Formula; Symmetry; Theory; Volume per atom [Å³ per atom]; measured
Ba2Bi3Ca4F2; I4/mmm, No. 139; r2SCAN+rVV10; 29.4; -
Al2Au10La; Fmmm, No. 69; r²SCAN; 18.9; -
BRbS4Th; P21/m, No. 11; r²SCAN; 24.3; -
quaternary Heusler CoMnNiSn; F-43m, No. 216; r²SCAN; 13.8; -
C12H15N3O4; P1; r2SCAN+rVV10; 8.6; -
Co4Ni; Immm, No. 71; r²SCAN; 10.7; -
PrPtSn; P-62m; r²SCAN; 23.4; -
Ca2PtSn3; Cm, No. 8; r²SCAN; 25.2; -
CuInNiSc; F-43m, No. 216; r²SCAN; 15.6; -
Ce2La3N6Pu; C2/m, No. 12; r²SCAN; 17.1; -
AtBa2H3; P-3m1, No. 164; r²SCAN; 24.5; -
Ag4CaLa; F-43m, No. 216; r²SCAN; 22.7; -
Ca2Au3Ga4Sb; P-4m2; r²SCAN; 21.2; -
Fe4Nb5Si4; I4/m, No. 87; r²SCAN; 14.4; -
MgPd2Sb2; Pmmn, No. 59; r²SCAN; 20.4; -
Ba12Cu5In; Immm; r²SCAN; 41.2; -
C8H8Cl2CoN4; I4122; r2SCAN+rVV10; 11.4; volume 11.93 Å³/atom (293 K, diffraction)
Cu3O7PbTe; Pnma, No. 62; r²SCAN; 12.3; volume 12.23 Å³/atom (diffraction)
GaBO3 (gallium orthoborate); Pnma, No. 62; r²SCAN; 8.8; GaBO3 (R-3c): volume 8.53 Å³/atom (100 K, diffraction)
Co2Ni3Pd; R-3m, No. 166; r²SCAN; 11.4; -
Rh6TiZr; P63/mmc, No. 194; r²SCAN; 14.6; -
BLa2Mg2Rh4; I4/mmm, No. 139; r²SCAN; 18.0; -
CuSn3Y; Pbcm, No. 57; r²SCAN; 23.2; -
MnSe3Zr; C2/m, No. 12; r²SCAN; 24.4; -
CH4N6; P21/c, No. 14; r2SCAN+rVV10; 8.9; volume 9.62 Å³/atom (293 K, diffraction)
F7NaNi2Tl2; I4/mmm, No. 139; r2SCAN+U; 14.6; -
Ba2H6MnO16P4; P21/c, No. 14; r2SCAN+U; 11.3; volume 11.32 Å³/atom (173 K, diffraction)
ZrSb2; Pnnm; r²SCAN; 24.8; volume 24.13 Å³/atom (diffraction)
Cu2TiF8; C2/m; r2SCAN+U+rVV10; 11.8; -
Mg2Ti3VS8; Cm; r²SCAN; 19.6; -
Cu3Mn2O4Se4Sr4; C222, No. 21; r²SCAN; 17.3; -
CuMnTe4; P21/c, No. 14; r2SCAN+rVV10; 25.4; -